## Fe3Si (space group Pm-3m)
WC results
electronic DOS in a window of about ±0.2 eV centered on the Fermi energy: 0.930 states/eV per atom
avg. Fermi velocity v<sub>F</sub>: 2.106 10⁵ m/s
spin polarization around the Fermi energy: -43.49 %
maximum spin magnetic moment on a single atom: 2.025 Bohr magnetons
expt.: Fe3Si (DO3 ordered, Fm-3m): ordered moment 1.35 μB (for Fe, polarized neutron diffraction)

## Sn<sub>4</sub>NiBa (space group Pnma, No. 62)
PBE results
maximum spin magnetic moment on a single atom: 0.000 Bohr magnetons

## vanadium pentoxide (V<sub>2</sub>O<sub>5</sub>) (space group Cmmm, No. 65), on the lattice of Ta2O5
AM05 results
electronic DOS in a window of about ±0.2 eV centered on the Fermi energy: 0.339 states/eV per atom

## ScCuNF (space group P3m1, No. 156)
r2SCAN results
mass density: 3.990 g/cm³
mean nearest-neighbour distance: 1.952 Å
unit-cell edge length a: 3.478 Å
cell length c: 5.623 Å
Sc-site bond length averaged over the 4 nearest neighbours: 2.055 Å

## Ga<sub>4</sub>CaO<sub>7</sub> (space group C2/c, No. 15), +2% biaxial strain in the (001) plane
HSE06@PBE results
theoretical band gap: 4.0 eV

## W4S5Se3 (space group P3m1), -3% biaxial strain in the (0001) plane, other dimensions held
PBE+D3(BJ) results
average electron effective mass: 0.50 m_e

## TaMoSe<sub>4</sub> (space group P-6m2, No. 187)
LDA results
electronic DOS in a window of about ±0.2 eV centered on the Fermi energy: 0.441 states/eV per atom

## ZnSnO<sub>2</sub> (space group P-6m2, No. 187)
PBE results
mass density: 5.669 g/cm³
mean nearest-neighbour distance: 2.232 Å
unit-cell edge length a: 3.866 Å
cell length c: 4.891 Å
Sn-site bond length averaged over the 5 nearest neighbours: 2.317 Å

## Si<sub>6</sub>C<sub>5</sub>Ge (space group Cm, No. 8), -3% biaxial strain in the (010) plane
PBEsol results
longest center-to-vertex distance in the Si coordination polyhedron: 2.221 Å
strain perpendicular to the (010) plane: 1.812 %

## TiZnCSe (space group R3m, No. 160)
SevenNet-l3i5 (machine-learned potential) results
volume per atom: 19 Å³/atom

## ZrHfSi<sub>2</sub>O<sub>8</sub> (space group C222, No. 21), on the lattice of HfZrTi2O8
PBE results
remark: doubtful
average electron effective mass: 1.28 m_e

## scheelite strontium tungstate (space group I4<sub>1</sub>/a, No. 88), at 10 GPa
rVV10 results
remark: doubtful
directional harmonic mean hole mass ⟨1/m<sub>h</sub>*⟩⁻¹: 2.221 m_e

## 2H-gallium antimonide
CHGNet 0.3.0 (machine-learned potential) results
C<sub>44</sub>: 2.45 GPa
VRH Poisson's ratio: 0.384
empirically estimated Vickers hardness: 1.002 GPa
isotropic aggregate V<sub>P</sub>: 2.573 km s⁻¹
v<sub>t</sub> (polycrystal): 1.116 km s⁻¹
Debye temperature from elastic wave velocities: 121.0 K
expt.: GaSb (F-43m): Poisson's ratio 0.248 (isotropic average of measured elastic constants), longitudinal speed of sound 4.26 km/s (298 K), transverse speed of sound 2.52 km/s; GaSb (zincblende, F-43m): hardness 450 kgf/mm², Debye temperature 270 K (80 K, calorimetric, specific heat)

## fcc nickel
revPBE results
electronic DOS in a window of about ±0.2 eV centered on the Fermi energy: 1.658 states/eV per atom
avg. Fermi velocity v<sub>F</sub>: 2.867 10⁵ m/s
spin polarization around the Fermi energy: -79.18 %
maximum spin magnetic moment on a single atom: 0.707 Bohr magnetons
expt.: ordered moment 0.6 μB (for Ni, reduced to saturation at 0 K)

## Zn<sub>6</sub>S<sub>3</sub>SeTe<sub>2</sub> (space group Pmm2, No. 25)
MACE-MPA-0 (machine-learned potential) results
ΔE<sub>f</sub>: -0.6 eV/atom

## NbNiPAs (space group Pnma, No. 62)
PBE results
maximum spin magnetic moment on a single atom: 0.000 Bohr magnetons

## Al<sub>6</sub>Nb<sub>3</sub>Hf<sub>3</sub>C<sub>10</sub> (space group P-3m1, No. 164)
AM05 results
remark: doubtful: it includes the strain energy of another functional's geometry
ΔE<sub>f</sub>: -0.4 eV/atom

## LiHNb<sub>2</sub>O<sub>6</sub> (space group R3, No. 146)
PBE results
directional harmonic mean hole mass ⟨1/m<sub>h</sub>*⟩⁻¹: 1.823 m_e

## AlInN<sub>2</sub> (space group P3m1, No. 156), +1.5% biaxial strain in the (0001) plane
PBEsol results
unit-cell edge length a: 3.365 Å
cell length c: 10.74 Å
mass density: 5.353 g/cm³
mean nearest-neighbour distance: 1.980 Å
d<sub>min</sub>(In–first shell): 2.101 Å
longest center-to-vertex distance in the In coordination polyhedron: 2.195 Å

## V<sub>5</sub>HfCN<sub>5</sub> (space group P3m1, No. 156)
MACE-MPA-0 (machine-learned potential) results
volume per atom: 10 Å³/atom

## Sc<sub>4</sub>ZnMgO<sub>8</sub> (space group F-43m, No. 216)
WC results
directional harmonic mean hole mass ⟨1/m<sub>h</sub>*⟩⁻¹: 1.072 m_e

## BaCaO6Ti2 (space group P4/mmm), +1% biaxial strain in the (001) plane
PBEsol results
average electron effective mass: 0.56 m_e

## InZnScO<sub>4</sub> (space group R3m, No. 160)
PBEsol results
Debye temperature from elastic wave velocities: 449.5 K

## Co<sub>2</sub>RhTa (space group P4/mmm, No. 123)
PBEsol results
B<sub>0</sub>: 278 GPa

## lonsdaleite-type tin
MACE-MPA-0 (machine-learned potential) results
lowest ω<sub>opt</sub>(Γ) (< 0 if imaginary): 38.46 1/cm

## Sr2ZrPbO6 (space group P4/mmm), on the lattice of Ba2ZrPbO6
LDA results
G<sub>VRH</sub>: 72.38 GPa
isotropic Young's modulus in the Voigt–Reuss–Hill (VRH) scheme: 183.0 GPa
C<sub>11</sub>: 222.9 GPa
C<sub>12</sub>: 103.5 GPa
C<sub>13</sub>: 62.91 GPa

## CSiO<sub>4</sub> (space group Cmmm, No. 65)
PBE results
remark: without LO-TO splitting
highest optical phonon frequency at Γ: 991 1/cm

## AlGa<sub>4</sub>In<sub>3</sub>N<sub>8</sub> (space group Pm, No. 6)
PBE results
average electron effective mass: 0.09 m_e

## MoSSe (space group P-6m2, No. 187), +1.5% biaxial strain in the (0001) plane, other dimensions held
LDA results
lowest ω<sub>opt</sub>(Γ) (< 0 if imaginary): 29.72 1/cm

## Al<sub>6</sub>NbTi (space group C2/m, No. 12)
PET-OMat-S (machine-learned potential) results
remark: without LO-TO splitting
highest optical phonon frequency at Γ: 342 1/cm

## ScPbPCl2 (space group P-6m2)
LDA results
ΔE<sub>f</sub>: -0.8 eV/atom

## α-lithium nitride
MACE-MPA-0 (machine-learned potential) results
volume per atom: 11 Å³/atom
expt.: volume 11.36 Å³/atom (diffraction)